Calculated properties

When B2 TiRu (Pm-3m) (+1.6% biaxial strain in the (110) plane, other dimensions held) is calculated with DFT-PBEsol, the wavenumber of the lowest-lying optical phonon at the Brillouin zone centre (negative if imaginary) is 208.8 cm-1.
When Si4C3Ge (P63mc) (uniaxial [0001] strain of -3%) is calculated with hybrid DFT (HSE06), the calculated energy gap is 0.42 eV.
We ran PET-OMat-S+D3(BJ) (machine-learned potential) on LaLuO3 (P21/m) (+2.4% biaxial strain in the (100) plane, other dimensions held) and found that its E(ε) − E(0) is 15.79 meV/atom and its mean in-plane stress (negative in compression) is 6.871 GPa.
When TiSiN2O (Cc) (at 8 GPa) is calculated with MS2 (remark: doubtful), the hole conductivity effective mass (directional harmonic mean) is 2.927 m_e.
When HfTaNb2N4 (P2/m) (external pressure of 7.5 GPa) is calculated with DFT (r2SCAN), the unit-cell edge length a is 5.385 Å, the unit-cell edge length b is 3.115 Å, the unit cell dimension c is 5.399 Å, the mass per unit volume is 11.69 g/cm^3, the average nearest-neighbor distance is 2.184 Å and the min. Hf–1NN distance is 2.181 Å.
When LaBiFe2O6 (R32) (at 2.5 GPa) is calculated with DFT-PBEsol, the V/N is 11.0 A^3/atom.
We ran GW (G0W0 from LDA) on rutile-type SiO2 and found that its calculated energy gap is 8.04 eV. Experimentally, it has an optical gap of 8.75 eV (single crystal, 290 K, optical absorption threshold).
When rock-salt SnTe (Fm-3m) (+2.25% biaxial strain in the (0001) plane) is calculated with PET-OMat-S (machine-learned potential), the E(ε) − E(0) is 3.580 meV/atom and the mean in-plane stress (negative in compression) is 0.842 GPa.
We ran vdW-DF on CaCu5-type LaNi5 (P6/mmm) (external pressure of 8 GPa) and found that its V/N is 14.2 A^3/atom. Experimentally, LaNi5 (P6/mmm) at ambient pressure has a volume of 14.42 Å³/atom (diffraction).
When β-MoSi2 is calculated with DFT-PBEsol, the unit-cell edge length a is 4.575 Å, the unit cell dimension c is 6.566 Å, the mass per unit volume is 6.368 g/cm^3, the average nearest-neighbor distance is 2.551 Å and the d_min(Mo–any atom) is 2.561 Å. As measured, it has a = 4.596, c = 6.55 Å (CrSi2 type, hexagonal, 300 K) and a density of 6.32 g/cm³ (β, CrSi2 type).
We ran DFT (r2SCAN) on L12 Pt3Sn (external pressure of 2.5 GPa) (remark: without LO-TO splitting) and found that its highest-frequency Γ mode without LO–TO splitting is 177 cm-1.
When ordered HgS0.2Te0.8 (R3m) is calculated with MACE-MPA-0 (machine-learned potential), the formation energy from the elements is -0.16 eV atom⁻¹.
When FeSi (Fm-3m) is calculated with MACE-MPA-0 (machine-learned potential) (remark: not the ground state), the V/N is 12.5 A^3/atom.
We ran DFT-PBE on Ti2PBr (P-6m2) and found that its unit-cell edge length a is 3.348 Å, its unit cell dimension c is 7.046 Å, its mass per unit volume is 5.016 g/cm^3, its average nearest-neighbor distance is 2.543 Å, its min. P–1NN distance is 2.466 Å and its d_max from P to its first coordination shell is 2.466 Å.
When Hg4SnSeTe4 (R3m) is calculated with DFT (LDA) (remark: doubtful), the DOS within ~0.2 eV of EF is 0.349 states/eV per atom.
We ran hybrid DFT (HSE06) on zinc-blende GaP (F-43m) and found that its calculated minimum direct band gap is 2.894 eV. As measured, GaP (F-43m) has a smallest direct gap of 2.78 eV (E0 end point of the alloy series).